First-principles data

Sn3PbO8 in Pm was studied in MS0, where its CBM effective mass equals 0.16 m0.
Within r²SCAN, a W-for-Si substitution (site 2 of 2) in palladium silicide in P31m (1 out of 9) is found to have a lattice parameter along the a axis of 6.644 angstrom, a cell parameter along the c axis of 3.374 angstrom, a mean dopant–neighbour distance over the 9 closest atoms of 2.658 angstrom and a change in average atomic volume of 1.518 %.
Within MACE-MPA-0 (machine-learned potential), Ba2Ge2AsP3 in C2 is found to have a volume per atom of 27.2 A^3/atom.
PtCu4Ni2 in P-1 was studied in PET-OMat-S (machine-learned potential), where its G_VRH equals 61.56 GPa, its E_VRH equals 165.1 GPa, its maximum phonon frequency at Γ (simulation cell) equals 239.5 cm^-1, its excess enthalpy over a mechanical mixture of R-3 PtNi6 and R-3 PtCu6 equals 14.86 meV per atom, its Voigt-Reuss-Hill Poisson ratio ν_VRH equals 0.341 and its longitudinal sound velocity v_l (polycrystalline) equals 4.788 km/s.
Within GGA-PBEsol, the (0001) surface of MnAu3 in P63/mmc (9.4 Å film) (remark: not the ground state) is found to have a net spin moment of 1.12 μ_B/atom.
A (10-10) film of Na3Ba3As2Bi (about 7 Å thick (on the ordered crystal's own axes)) was studied in GGA-PBEsol, where its lattice parameter along the a axis equals 4.853 angstrom, its b lattice parameter equals 8.172 angstrom, its average nearest-neighbor distance ⟨d_NN⟩ equals 3.040 angstrom and its distance between the outermost atomic planes equals 5.992 angstrom.
When Ni2SiO4 (Pnma) is measured, the ordered moment is 2.03 μB (for Ni, 2 K, neutron powder diffraction). nickel orthosilicate in Fd-3m was studied in r2SCAN+rVV10, where its maximum local spin moment equals 1.659 μ_B.
Zn substituting for Ge in CaGeO3 perovskite in Pnma (1 in 8) was studied in r²SCAN, where its total magnetic moment per cell equals 2 μ_B and its maximum local spin moment equals 0.182 μ_B.
La6Co2Ni in P-31m was studied in r²SCAN (remark: doubtful: it includes the strain energy of another functional's geometry), where its heat of formation equals -0.03 eV/atom.
Neutral antisite Li on the S sublattice in lithium sulfate in Cmcm (42-atom cell, μ_i = μ_i(pure element)) was studied in LDA (remark: doubtful: it includes the strain energy of another functional's geometry), where its defect formation enthalpy ΔH_f equals 10.06 eV.
A neutral Mg vacancy in Ca5Mg in P4/mmm (24-atom cell) was studied in LDA, where its density of states N(E) averaged over approximately E_F ± 0.4 eV equals 1.146 states/eV per atom.
A (010)-oriented surface of MgSn5Te6 in C2/m (13.2 Å thick) was studied in r²SCAN, where its IP equals 4.67 eV.
A (11-20)-oriented surface of NaCu4S4 in P-3m1 (7.5 Å thick) was studied in r²SCAN, where its computed band gap equals 0.00 eV.
A (100)-oriented surface of MnAuO3 in P2_1/m (8.9 Å thick) was studied in r²SCAN (remark: not the ground state), where its maximum local spin moment equals 3.773 μ_B.
Within r²SCAN, a (110)-oriented surface of YAg2Al2 in P4/nmm (8.5 Å thick) is found to have an electron work function of 4.16 eV.
chromium in Pm-3n was studied in rev-vdW-DF2, where its density of states N(E) averaged over approximately E_F ± 0.4 eV equals 0.858 states/eV per atom.